Calculated properties

In the lab, FeSi (P213) shows a bulk modulus of 178 GPa (X-ray diffraction in a diamond anvil cell). DFT (r2SCAN) predicts that B20 FeSi has a bulk elastic modulus of 197 GPa.